MnZn3 [Pm-3m, no. 221] by BLYP (remark: not the ground state) -> volume 14.1 Å³/atom; vs expt.: volume = 14.38 Å³/atom (diffraction)
O6PbSn2Sr [P-6m2, no. 187], external pressure of 6 GPa by PET-OMat-S (machine-learned potential) -> volume 14.6 Å³/atom
Al8BaZr [C2/m, no. 12], uniaxial strain ε = +2.4% along [010] by MACE-MPA-0 (machine-learned potential) -> volume 20.9 Å³/atom
Li3As2SbO6 [C2/m] by PBE -> volume 12.1 Å³/atom
sudburyite (PdSb) [P63/mmc], at 1 GPa by PET-OMAD-S (machine-learned potential) -> volume 20.0 Å³/atom; vs expt.: PdSb (P63/mmc) at ambient pressure: volume = 20.10 Å³/atom (diffraction)
As2GeK2 [Ibam, no. 72] by MACE-MPA-0 (machine-learned potential) -> volume 31.4 Å³/atom; vs expt.: volume = 30.58 Å³/atom (diffraction)
AlC2Zr3 MAX phase [P63/mmc, no. 194] by SevenNet-l3i5 (machine-learned potential) -> volume 16.1 Å³/atom
ordered TlCl0.5I0.5 [Amm2, no. 38], uniaxial strain ε = -3% along [100] by MACE-MPA-0 (machine-learned potential) -> volume 39.1 Å³/atom
Cd4Se3S [P-43m], +1% biaxial strain in the (001) plane by PBE -> volume 29.0 Å³/atom
In4O4SeTe [Cmmm, no. 65] by PBEsol -> volume 16.7 Å³/atom
ordered Cd0.25Zn0.75 [Pmm2, no. 25], uniaxial strain ε = -1.6% along [010] by PBEsol (remark: doubtful: it relaxed to a cell whose proportions differ from the given one's by over 8%) -> volume 15.3 Å³/atom
ordered In0.5Al0.5N [P3m1, no. 156] by PET-MAD-S 1.6 (machine-learned potential) -> volume 12.9 Å³/atom